Calculated properties

crystal & space group & system & method & remark & result & experiment \\
\hline
C15 Co2Zr & Fd-3m, cubic & +1.6% uniaxial strain parallel to [001] & EAM (force field) & - & strain-induced change in total energy 1.461 meV per atom; uniaxial stress (+ tensile, − compressive) 2.115 GPa & - \\
AlAgZr & I4mm, tetragonal & - & r2SCAN meta-GGA & - & in-plane ρλ product 14.55 10⁻¹⁶ Ω m²; ρλ along the c-axis 20.22 10⁻¹⁶ Ω m² & - \\
Pb2TiZrO6 & P4mm & - & SCAN & doubtful: it includes the strain energy of another functional's geometry & formation energy per atom -2.65 eV atom⁻¹ & - \\
NiRuCoSc3 & I4/mmm, tetragonal & - & SevenNet-l3i5 (machine-learned potential) & - & aggregate shear-wave velocity VS 2.435 km/s; Debye temperature derived from elastic moduli 324.2 K & - \\
Ga2In2P3Sb & R3m, rhombohedral & in the unit cell of In2Ga2As3Sb & DFT (PBEsol) & without LO-TO splitting & highest-frequency Γ mode without LO–TO splitting 319 cm-1 & - \\
Ti3La4O12 & R-3, rhombohedral & -1.2% equibiaxial strain in (11-20) & PET-OMat-S (machine-learned potential) & - & mean atomic volume 12.4 A^3/atom & unstrained Ti3La4O12 (R-3): volume 12.33 Å³/atom (diffraction) \\
Pt7Ni & Fm-3m & -1% biaxial strain in the (001) plane & DFT-LDA & - & density of states within about 0.2 eV of the Fermi energy 1.754 states/eV per atom; DOS spin polarization near EF -23.02 %; largest atomic spin magnetic moment 0.805 Bohr magnetons & - \\
ordered Sn0.4Si0.6 & Imm2, orthorhombic & pressure: 6 GPa & r2SCAN meta-GGA & - & a-axis lattice constant 4.033 Å; b 4.078 Å; lattice constant c 28.86 Å; density ρ 4.501 g/cm^3; mean distance to the closest neighbouring atom 2.454 Å; min. Si–1NN distance 2.360 Å & - \\
IrNaRb2O6 & Fm-3m, cubic & - & HSE06 hybrid DFT & - & strong-absorption edge at α = 10 × 10⁴ cm⁻¹ 2.186 eV; R at 589 nm 32.48 %; 589 nm refractive index 3.636; imaginary refractive index (589 nm) 0.221; 193 nm refractive index 1.636; imaginary refractive index (193 nm) 0.001 & - \\
Cu4KP3 & R-3m, rhombohedral & - & r2SCAN+D3(BJ)-ATM & - & mean atomic volume 17.0 A^3/atom & - \\
NaCdAs & P-6m2 & - & r2SCAN meta-GGA & - & formation energy per atom -0.38 eV atom⁻¹ & - \\
W3Ta2Ti & P4/mmm, tetragonal & - & EAM (force field) & - & mean atomic volume 16.7 A^3/atom & - \\
WGeSi & P-62m & on the lattice of RuGeSi & DFT (PBEsol) & doubtful & density of states within about 0.2 eV of the Fermi energy 0.530 states/eV per atom & - \\
ordered Hf0.5Zr1.5Pd & P4mm, tetragonal & - & PET-OMat-S (machine-learned potential) & without LO-TO splitting & highest-frequency Γ mode without LO–TO splitting 206 cm-1 & - \\
W2TiSb & P4_2/mmc, tetragonal & - & BEEF-vdW & - & formation energy per atom 0.08 eV atom⁻¹ & - \\
BaLa2SnO6 & R3 & +3% uniaxial strain along [0001], other dimensions held & r2SCAN meta-GGA & - & softest optical mode frequency at q = 0 (negative if unstable) 68.09 cm-1; mean high-frequency relative permittivity 3.982; zero-frequency electronic refractive index (directional average) 1.996; Δn (ne − no) -0.064 & - \\
AgRuScY & P4mm, tetragonal & - & r2SCAN meta-GGA & - & mean atomic volume 19.9 A^3/atom & - \\
TiTa2Mg & P4/mmm, tetragonal & - & optB88-vdW & - & softest optical mode frequency at q = 0 (negative if unstable) 60.50 cm-1 & - \\
TaZr2N3 & Immm, orthorhombic & in the unit cell of Zr2VN3 & PBEsol+SOC & - & density of states within about 0.2 eV of the Fermi energy 0.352 states/eV per atom & - \\
Nb2SrBa3O9 & P-3m1, trigonal & -4.5% equibiaxial strain in (10-10) & HSE06 hybrid DFT & - & mean atomic volume 14.8 A^3/atom & unstrained Nb2SrBa3O9 (P63/mmc): volume 16.33 Å³/atom (diffraction) \\
Sc2CaSrP2O2 & Pm, monoclinic & - & MACE-MPA-0+D3(BJ) (machine-learned potential) & doubtful: it relaxed to a cell whose proportions differ from the given one's by over 8% & modulus of rigidity (Hill average) 17.10 GPa; VRH Young's modulus 47.26 GPa; highest zone-center phonon frequency of the computed cell 498.5 cm-1; ΔH_mix relative to SrScPO (Pmc21) and CaScPO (Pmc21) 26.98 meV per atom; Poisson's ratio from the Hill-averaged bulk and shear moduli 0.382; vL (polycrystal) 5.474 km/s & - \\
HfTa2WO10 & P4mm & - & HSE06 hybrid DFT & - & calculated band gap 3.01 eV & - \\
TiSiC2 & P3m1, trigonal & - & DFT (PBEsol) & doubtful & ε(0) 23.3 & - \\
LiSrAs & P6_3/mmc, hexagonal & - & HSE06 hybrid DFT & - & stiffness matrix element C13 21.40 GPa; stiffness matrix element C33 67.80 GPa; stiffness matrix element C44 36.17 GPa; Poisson's ratio from the Hill-averaged bulk and shear moduli 0.171; vL (polycrystal) 4.784 km/s; aggregate shear-wave velocity VS 3.013 km/s & - \\
Ga3InNAs3 & Pm, monoclinic & +3% equibiaxial strain in (010) & SevenNet-0 (machine-learned potential) & - & softest optical mode frequency at q = 0 (negative if unstable) 48.78 cm-1 & - \\
Ga4GeBi2Se & I-42m, tetragonal & - & SevenNet-0 (machine-learned potential) & - & formation energy per atom -0.12 eV atom⁻¹ & - \\
Al2Ca3Te6 & R3, rhombohedral & -2% equibiaxial strain in (0001) & DFT (PBEsol) & - & a-axis lattice constant 8.416 Å; lattice constant c 19.08 Å; density ρ 4.001 g/cm^3; mean distance to the closest neighbouring atom 2.721 Å; min. Al–1NN distance 2.571 Å; maximum distance from Al to its first-shell neighbors 2.692 Å & - \\
Sb2ScAlO6 & R3m, rhombohedral & applied [1-100]–[0001] shear of +2.25% & r2SCAN meta-GGA & - & strain-induced change in total energy 0.553 meV per atom; τ 0.599 GPa & - \\
LaBrI2 & Cmcm, orthorhombic & +1.5% equibiaxial strain in (010) & r2SCAN+D3(BJ) & - & strain-induced change in total energy 3.429 meV per atom; average of the two in-plane principal stresses (tension taken as positive) 0.957 GPa & - \\
Al3SrSi & I4mm, tetragonal & - & HSE06 hybrid DFT & without LO-TO splitting & highest-frequency Γ mode without LO–TO splitting 379 cm-1 & - \\
BeMgSe2 & Cm, monoclinic & - & mBEEF & - & hole effective mass mh* harmonically averaged over directions 0.561 m₀ & - \\
InRb2Br5 & P4/mmm, tetragonal & - & SOGGA11 & - & mean high-frequency relative permittivity 2.438; zero-frequency electronic refractive index (directional average) 1.562 & - \\